First-principles data

TlMn2Sr4O9 (space group Fmm2, No. 42) was studied in r²SCAN, where its largest atomic spin magnetic moment equals 3.270 μB.
When TiCoO3 (R-3) is measured, the ordered moment is 3.08 μB (ilmenite, for Co, 1.5 K, neutron powder diffraction). Within r²SCAN, ilmenite-type TiCoO3 is found to have a largest atomic spin magnetic moment of 2.538 μB.
A 2D sheet of CoCl2 (uniaxial Δa/a0 = +1%, with a the shortest lattice vector) was studied in GGA-PBE, where its largest atomic spin magnetic moment equals 2.467 μB, its elastic strain energy equals -0.083 meV per atom and its 2D uniaxial stress σ (positive in tension) equals 0.266 N/m.
Experiment gives MnS (α, Fm-3m) an ordered moment of 5 μB (for Mn, 4.2 K). MnS (space group R-3m) was studied in PBE+rVV10L+U, where its largest atomic spin magnetic moment equals 4.528 μB.
Within PBE+U, PbBVO5 (space group P31) is found to have a largest atomic spin magnetic moment of 0.000 μB.
Sr2MnAl3O8 (space group P21) was studied in r²SCAN, where its largest atomic spin magnetic moment equals 3.600 μB.
SbFeCTe (space group Pmn21, No. 31) (constrained to the RuFeCTe lattice) was studied in HSE06, where its largest atomic spin magnetic moment equals 1.851 μB.
Within GGA-PBE, GaCo5Y5 (space group Cmcm, No. 63) is found to have a largest atomic spin magnetic moment of 0.000 μB.
Ga2Au6Gd3 (space group Im-3m, No. 229) was studied in PBE+U, where its largest atomic spin magnetic moment equals 6.990 μB.
Within GGA-PBE, a sheet of TiVO4 (remark: doubtful) is found to have a largest atomic spin magnetic moment of 0.947 μB.
When FeF2 (P42/mnm) is measured, the ordered moment is 4.05 μB (rutile, powder, for Fe, neutron diffraction). rutile-type FeF2 was studied in WC, where its largest atomic spin magnetic moment equals 3.486 μB.
SnCrCuS4 (space group Imma, No. 74) was studied in GGA-PBE, where its largest atomic spin magnetic moment equals 3.015 μB.
Within PBE+U, Co2K2B2O7 (space group P-31c, No. 163) is found to have a largest atomic spin magnetic moment of 3.010 μB.
CoScP (space group Pnma, No. 62) was studied in GGA-PBE, where its largest atomic spin magnetic moment equals 0.010 μB.
Within r²SCAN, Nb4Co2Na2O13 (space group C2/m, No. 12) is found to have a largest atomic spin magnetic moment of 2.680 μB.
Within PBE+U, NiMgNa2F7 (space group Imma, No. 74) is found to have a largest atomic spin magnetic moment of 2.340 μB.